| Formula | Space group | System | Theory | Remark | CBM effective mass [m_0] | experiment |
|---|---|---|---|---|---|---|
| ordered Ge1.5Si1.5N4 | R-3m | +1.5% biaxial strain in the (0001) plane, other dimensions held | PBE | doubtful | 0.26 | - |
| antiferrodistortive O3SrTi | - | -3% biaxial strain in the (001) plane, other dimensions held | PBE | doubtful | 0.67 | unstrained O3SrTi (I4/mcm): electron mass = 1.5 m_e (single crystal, quantum oscillations) |
| BaO6PbZr2 | Pmm2 | +3% biaxial strain in the (001) plane, other dimensions held | PBE | doubtful | 0.76 | - |
| MnTe2Zn | P-4m2 | - | PBEsol | - | 0.66 | - |
| Si | C2/m | -0.8% biaxial strain in the (001) plane | PBEsol | doubtful: the gap is so narrow that the bands may be inverted | 0.30 | unstrained Si (phase not stated): electron mass = 0.19 m_e (lowest value of the anisotropic mass) |
| HfO6Sr2Zr | Amm2 | at 6 GPa | PBE | - | 0.53 | - |
| AlInS3 | R-3 | - | mBJ | - | 0.21 | - |
| HfSiC2 | P3m1 | - | r2SCAN | - | 0.62 | - |
| YScO3 | R-3c | - | PBE | - | 0.67 | - |
| high tridymite (O2Si) | - | - | GLLB-SC | - | 0.62 | O2Si (amorphous): electron mass = 0.5 m_e (film, tunnelling effective mass, thermally grown thin oxide, Fowler-Nordheim tunnelling) |
| hexagonal CdS | - | - | PBEsol | - | 0.12 | electron mass = 0.2 m_e (300 K) |
| delafossite CuInO2 | R-3m | - | SCAN | - | 0.50 | - |
| Ba2ZrTiO6 | P4/mmm | - | PBE | doubtful | 0.67 | - |
| CdMgSe10Zn8 | P3m1 | - | r2SCAN | - | 0.14 | - |
| AlNbO6Pb2 | P4/mmm | - | PBEsol | doubtful | 0.41 | - |
| FeO4Ta | P2_1/c | - | AM05 | doubtful | 2.48 | - |
| InLi7O4 | C2/m | - | PBE | - | 0.65 | - |
| SnSiO3 | Amm2 | - | mBJ | - | 0.46 | - |
| Ba2O6SnTi | Fm-3m | - | PBE | - | 0.46 | - |
| O8SiY4 | C2/m | at 1.5 GPa | PBEsol | - | 0.56 | - |
| GeHf2S8Zr | P-42m | at 5 GPa | LDA | - | 0.21 | - |
| Br6Cd2Zn | P-3m1 | - | PBE+D3(BJ) | - | 0.27 | - |
| MgLiP | Pnma | - | PBE | - | 0.31 | - |
| BaCaO6Ti2 | Imm2 | - | r2SCAN | - | 0.92 | - |